Calculations on tetragonal PdNiGe (space group P4/nmm) with MACE-MPA-0 (machine-learned potential) yield a cell volume per atom of 14.0 Å^3/atom. With Stillinger-Weber (force field), we obtain for Zn5SSe2Te2 (space group Imm2) (-2.4% uniaxial strain along [100]) a cell volume per atom of 24.4 Å^3/atom. Calculations on trigonal CrTiZrN$_3$ (space group P3m1) with MACE-MPA-0 (machine-learned potential) (remark: not the ground state) yield a cell volume per atom of 10.0 Å^3/atom. Calculations on trigonal SnSi$_5$C$_6$ (space group P3m1) (-1.6% biaxial strain parallel to (0001)) with DFT-PBEsol yield a cell volume per atom of 10.9 Å^3/atom. With GFN1-xTB (tight binding), we obtain for trigonal In$_6$PAs$_5$ (space group P3m1) a cell volume per atom of 27.9 Å^3/atom. Calculations on C54-TiSi$_2$ (+1.5% biaxial strain parallel to (001)) with PET-OMAD-S (machine-learned potential) yield a cell volume per atom of 14.1 Å^3/atom. As measured, unstrained TiSi2 (Fddd) has a volume of 14.14 Å³/atom (diffraction). With PBE+D3(BJ), we obtain for monoclinic ZrHfS$_4$ (space group C2/m) (-0.5% biaxial strain parallel to (100)) a cell volume per atom of 21.5 Å^3/atom. Calculations on hexagonal Zn$_2$Y (space group P6$_3$/mmc) with SevenNet-0 (machine-learned potential) yield a cell volume per atom of 19.4 Å^3/atom. With vdW-DF-cx, we obtain for hexagonal V$_3$Na$_2$S$_6$Te (space group P$\bar{6}$2m) a cell volume per atom of 18.7 Å^3/atom. With DFT-PBE, we obtain for tetragonal FeLi$_2$Te$_2$ (space group P$\bar{4}$m2) (AFM stacking of FM (110) layers) a cell volume per atom of 25.4 Å^3/atom. With DFT-PBE, we obtain for cubic Rb$_3$CsH$_4$ (space group Pm$\bar{3}$m) a cell volume per atom of 29.0 Å^3/atom. Calculations on trigonal Al$_{10}$MoW (space group P312) (-0.75% [1$\bar{1}$00] uniaxial strain) with DFT (LDA) yield a cell volume per atom of 14.8 Å^3/atom.